| formula | space group | case | functional | remark | result | measured |
|---|---|---|---|---|---|---|
| orthorhombic Al2GaSb3 | Imm2 | +2.25% [010] uniaxial strain | PBEsol | doubtful | static dielectric constant 15.7 | - |
| trigonal NbTaC | P3m1 | +2% [1-100] uniaxial strain | PET-OMAD-S (machine-learned potential) | - | energy relative to the unstrained cell 4.771 meV/atom; uniaxial stress, positive in tension 5.421 GPa | - |
| cubic Cs3As | Fm-3m | 2 GPa | r²SCAN+D3(BJ)-ATM | - | volume 38.1 Å³ per atom | Cs3As (P63cm) at ambient pressure: volume = 46.77 Å³/atom (293 K, diffraction) |
| orthorhombic ZnCuMg | Imma | +3% [100] uniaxial strain | PBEsol | - | lattice constant a 5.144 Å; lattice constant b 5.034 Å; lattice constant c 6.951 Å; density 5.655 g/cm³; mean distance to the nearest neighbour 2.621 Å; shortest distance from Mg to its first shell of neighbours 2.862 Å | - |
| CrSi2 | P6422 | +2.4% uniaxial strain along [0001] | PBEsol | - | mean electron effective mass 0.78 electron masses | unstrained CrSi2 (C40, P6222): electron mass = 12 m_e (density-of-states) |
| monoclinic Bi3Nb2Ta | Cm | - | PET-OMat-S+D3(BJ) (machine-learned potential) | - | formation energy 0.41 eV per atom | - |
| tetragonal SrLi4N2 | I4_1/amd | - | PBE+D3(BJ) | doubtful: it includes the strain energy of another functional's geometry | formation energy -0.57 eV per atom | - |
| 3C-SiC | - | - | PBE+D3 | - | volume 10.5 Å³ per atom | volume = 10.35 Å³/atom (diffraction) |
| trigonal NbSi2C3 | P3m1 | - | r2SCAN | - | volume 11.7 Å³ per atom | - |
| monoclinic ordered TiNiGe0.5Si1.5 | Pm | ε_biax = +3% in the (001) plane, all other strains zero | PET-OMat-S (machine-learned potential) | - | energy relative to the unstrained cell 20.90 meV/atom; mean in-plane stress, positive in tension 7.358 GPa | - |
| SnSi6C7 | R3m | - | SevenNet-0+D3(BJ) (machine-learned potential) | - | elastic constant C44 94.60 GPa; Poisson's ratio (Hill average) 0.270; Vickers hardness (empirical estimate) 15.88 GPa; longitudinal speed of sound in a polycrystal 9.162 km/s; transverse speed of sound in a polycrystal 5.141 km/s; elastic Debye temperature 764.3 K | - |
| orthorhombic ordered Sn0.5Ge0.5Se | Pmc2_1 | -3% [100] uniaxial strain | rVV10 | - | volume 26.8 Å³ per atom | - |